- SrCd2InGe [I4mm, #107]: BEEF-vdW calculated band gap 0.00 eV
- Np2Rh2Sn [P4/mbm, #127], +3% axial strain in the [001] direction: PBEsol+SOC density of states within about 0.2 eV of the Fermi level 2.300 states/eV per atom, largest spin moment on one atom 2.823 μB, largest orbital moment on one atom, in size 2.758 μB
- EuTaO4 [C2/c, #15]: mBEEF magnetic moment 1.00 μB per atom
- Sr2GaNbO6 [I4/m, #87]: DFT-PBEsol static dielectric constant 30.4
- Sc3GaAl2N6 [Cm, #8], +0.8% axial strain in the [001] direction: BLYP hole mass (harmonic mean over directions) 0.640 m_e
- Yb2O2Se [P-3m1, #164], at p = 3 GPa: r2SCAN-L (remark: doubtful) electron effective mass 0.44 electron masses
- zincblende ZnS: DFT-PBEsol formation energy -0.82 eV per atom; vs experiment: formation enthalpy -203 kJ/mol (zinc blende, 298 K)
- Zr3In2Ga [P4/mmm, #123], -2.25% axial strain in the [100] direction: AM05 density of states within about 0.2 eV of the Fermi level 0.753 states/eV per atom
- Hf3Zr2SSe9 [P3m1]: r2SCAN+D3(BJ) electron effective mass 0.53 electron masses
- Pd2AlGe [P21/c, #14]: PET-MAD-S 1.6 (machine-learned potential) formation energy -0.59 eV per atom
- C6H6BIO2 [P-1, #2]: rVV10 (remark: doubtful) hole mass (harmonic mean over directions) 3.533 m_e
- C6H4Br2O2Se [Pc, #7], at p = 0.5 GPa: MS-B86bl calculated smallest direct gap 3.309 eV
- RuCo8 [I4/mmm, #139]: SevenNet-l3i5 (machine-learned potential) formation energy 0.05 eV per atom
- Sn2GePb5 [Imm2, #44]: rMS-RPBEl (remark: doubtful: it includes the strain energy of another functional's geometry) formation energy 0.19 eV per atom
- WNb2S6 [P-6m2, #187]: DFT-r2SCAN density of states within about 0.2 eV of the Fermi level 0.580 states/eV per atom
- In3PAs2 [I-4m2, #119]: DFT-HSE06 calculated band gap 0.70 eV; vs experiment: In3PAs2 (alloy, F-43m): band gap 0.7 eV (0 K, transmission edge and photoluminescence)
- AgNi8CuSn2 [P3m1, #156]: DFT-r2SCAN density 9.678 g/cm³, mean distance to the nearest neighbour 2.503 Å, lattice constant a 4.139 Å, lattice constant c 10.16 Å, mean distance from the Ag site to its 8 nearest neighbours 2.527 Å
- Ba2Cu6In [P-3m1, #164]: DFT-HSE06 density of states within about 0.2 eV of the Fermi level 0.391 states/eV per atom, elastic constant C11 46.32 GPa, elastic constant C12 46.99 GPa, elastic constant C13 39.57 GPa, elastic constant C33 64.39 GPa, elastic constant C44 25.26 GPa
- CaIrGaSn [Cmc21, #36], at p = 1.5 GPa: DFT-HSE06 density of states within about 0.2 eV of the Fermi level 0.366 states/eV per atom
- PtCuF4 [Immm, #71], -1.5% axial strain in the [100] direction: DFT-HSE06 (remark: doubtful: the k-mesh, or the interpolation on it, may be too coarse) magnetic moment 0.11 μB per atom
- ordered Sn0.5Ge0.5Sc2S4 [R3m, #160]: DFT-r2SCAN electron effective mass 0.90 electron masses
- ordered Hf0.5Zr0.25Ti0.25N [C2/m, #12], under biaxial strain of -3% in the (100) plane: DFT-r2SCAN density of states within about 0.2 eV of the Fermi level 0.334 states/eV per atom, energy relative to the unstrained cell 33.51 meV/atom, mean in-plane stress, positive in tension -16.45 GPa
- Al4BPAs4 [Imm2, #44], cell parameters taken from Ga4BPAs4: DFT-PBEsol calculated band gap 0.49 eV
- Bi3Se4 [R-3m], +1% uniaxial strain along [0001]: r2SCAN+D3(BJ) mean transverse strain -0.198 %